PET-OMat-S (machine-learned potential) gives a Rb-for-Ba substitution in Ba2Pt6GaGe [R-3m] (1 in 6) a substitution energy of 1.9 eV.
BEEF-vdW gives the (0001) surface of Ti3W4 [R-3m] (19.0 Å film) a work function φ of 4.7 eV.
HSE03 gives the (11-20) surface of NaCrSe2 [R3m] (7.4 Å film) a largest on-site spin moment of 3.250 Bohr magnetons.
PET-OMAD-S+D3(BJ) (machine-learned potential) predicts that Ca2MgAsBi [Cmc21] has a ΔE_f of -0.9 eV/atom.
AM05 gives an Al-for-Pb substitution in pyrite-type lead dioxide (1 in 16) (remark: doubtful: the run may have ended in a false, metastable or unconverged electronic or spin state) a net spin magnetic moment per cell of 0.001 Bohr magnetons and a largest on-site spin moment of 0.000 Bohr magnetons.
r2SCAN+rVV10 predicts that the (001) surface of Ca3InN3 [Cmcm] (5.0 Å film) has an ionization energy of 3.7 eV.
r2SCAN gives neutral antisite Co on the Al sublattice (11-fold site) in TiCoAl5 [P4/mmm] (28-atom cell, from the pure elements) a defect formation energy of 0.8 eV.
PBEsol gives ordered Be2Hf0.5Zr0.5 [C2/m] a V/N of 13 Å³/atom.
LDA gives the (11-20) surface of CaYTeSe [R3m] (8.4 Å film) a work function φ of 3.2 eV.
r2SCAN gives the (001) surface of Sc2CuS [Cmcm] (11.2 Å film) a nearest-neighbor distance averaged over all atoms of 2.538 Å, a z_max − z_min of the slab's atomic positions of 9.467 Å and a min. internuclear distance of 2.479 Å.
r2SCAN predicts that the (001) surface of ZrCoGe [Pnma] (3.6 Å film) has a work function φ of 3.5 eV.
PBEsol gives a Ni-for-Cu substitution in Sr2Pt4CuAl3 [P-4m2] (1 in 4) a DOS within ~0.4 eV of E_F of 0.485 states/eV per atom.
HSE06 gives a neutral Cd-site vacancy (site 2 of 2) in ordered Cd0.8Hg0.2Te [I-4m2] (30-atom cell) a calculated max. energy gap near E_F of 1.146 eV and a calculated energy of the lowest unoccupied state relative to the highest occupied state of 0.000 eV. In the lab, undoped Cd0.8Hg0.2Te (alloy, F-43m) shows a band gap of 1.05 eV (300 K, optical transmission).
r2SCAN predicts that an Au-for-Pd substitution in PtPd3Ga4 [R3] (1 in 12) has a substitution energy of 0.9 eV.
r2SCAN predicts that the (100) surface of CoPtCu [I4mm] (6.7 Å film) has a work function φ of 4.5 eV.
r2SCAN+rVV10 predicts that the (100) surface of Ni3Si [I4/mmm] (3.5 Å film) has a calculated electronic band gap of 0.0 eV. In the lab, bulk Ni3Si (Pm-3m) shows a band gap of 0 eV (metallic, no gap).
PBEsol predicts that a Cd-for-Sb substitution in Mn2Pd4SnSb [R-3m] (1 in 4) has a DOS within ~0.4 eV of E_F of 0.478 states/eV per atom, a spin polarization P close to the Fermi level of -18.22 %, a net spin magnetic moment per cell of 33.22 Bohr magnetons and a largest on-site spin moment of 3.959 Bohr magnetons.
PBEsol predicts that Ir2Co3Ag [P3m1] has a DOS within ~0.2 eV of E_F of 1.121 states/eV per atom, a spin polarization P close to the Fermi level of -9.30 %, a shear modulus (VRH average) of 97.61 GPa, an E_VRH of 256.9 GPa, a c11 of 438.5 GPa and a c12 of 190.7 GPa.
HSE06 gives barium peroxide [Cmce] (remark: doubtful: it includes the strain energy of another functional's geometry) a ΔE_f of -1.9 eV/atom. In the lab, BaO2 (I4/mmm) shows a formation enthalpy of -629.7 kJ/mol (298 K).
HSE06 predicts that a Ga-for-Si substitution in La3CuAl3Si2 [P31m] (1 in 6) has a DOS within ~0.4 eV of E_F of 0.370 states/eV per atom.
HSE06 predicts that BaPdSnSi2 [I4mm] has a DOS within ~0.4 eV of E_F of 0.298 states/eV per atom.
SevenNet-0 (machine-learned potential) gives La3Ni7Cu2 [C2/m] a min. optical phonon freq. at Γ (imag. as negative) of 48.84 cm^-1.
HISS gives the (110) surface of MgScZnIn [F-43m] (16.8 Å film) a calculated electronic band gap of 0.0 eV.
HSE06 predicts that a Li-for-Ti substitution (12-fold site) in Ti5Se4 [I4/m] (10% Li) has a DOS within ~0.4 eV of E_F of 0.455 states/eV per atom.